Computed values

| Crystal | Symmetry | Case | Theory | Result | observed |
|---|---|---|---|---|---|
| InSr2NaI2Br4 | P1 | at 0.5 GPa | DD-r2SCANH | calculated min. direct gap 5.233 eV | - |
| trigonal Se | P3121 | +2.25% shear strain between [0001] and [1-100] | HSE06+D3(BJ) | calculated min. direct gap 1.639 eV; strain energy per atom 1.290 meV per atom; shear stress component 0.732 GPa | unstrained Se (P3221): smallest direct gap = 1.95 eV (at an unstated temperature) |
| Zn5S2Se3 | Imm2 | - | PBEsol+D3(BJ) | calculated min. direct gap 1.657 eV | ZnS0.4Se0.6 (alloy, F-43m): band gap = 2.83 eV (film, optical transmittance) |
| AlSc2YN4 | Cmmm | +3.6% biaxial strain in the (010) plane | LDA (VWN) | calculated min. direct gap 0.194 eV | - |
| Hg2Li2RbCsTe4 | Cmm2 | - | DFT-HSE06 | calculated min. direct gap 2.433 eV | - |
| TaTl2KO4 | Cm | -1.5% biaxial strain in the (001) plane | AK13 | calculated min. direct gap 4.652 eV | - |
| InSbCl6 | P312 | - | HISS+SOC | calculated min. direct gap 4.109 eV | - |
| In6PAs5 | P-4m2 | - | DFT-HSE06 | calculated min. direct gap 0.532 eV | - |
| TiSiC2 | R3m | +0.5% uniaxial strain along [0001] | rSCAN | calculated min. direct gap 1.627 eV | - |
| Cs3NaMoWO8 | P3m1 | +1% biaxial strain in the (0001) plane, other dimensions held | optB88-vdW | calculated min. direct gap 4.687 eV | - |
| ordered Sc0.875Al0.125N | I4/mmm | - | DFT-HSE06 | calculated min. direct gap 1.083 eV | - |
| ZnMgSSe | Pmm2 | +1% biaxial strain in the (001) plane | HSE12 | calculated min. direct gap 3.502 eV; strain energy per atom 0.748 meV per atom; average in-plane stress (σxx + σyy)/2 (tensile > 0) 0.667 GPa | - |
| 6H-CdI2 | P3m1 | - | MS2 | calculated min. direct gap 2.783 eV | CdI2 (P63mc): smallest direct gap = 3.8 eV (at an unstated temperature, by optical reflectivity, on a single crystal) |
| AlGaNP | Pmc21 | at 9 GPa | DFT (LDA) | calculated min. direct gap 0.380 eV | - |
| CdZnGe2As4 | I-4 | - | DFT-HSE06 | calculated min. direct gap 0.711 eV | - |
| HgSn2Pb2S5 | Cm | -0.75% biaxial strain in the (010) plane | RS-DDH+SOC | calculated min. direct gap 0.742 eV | - |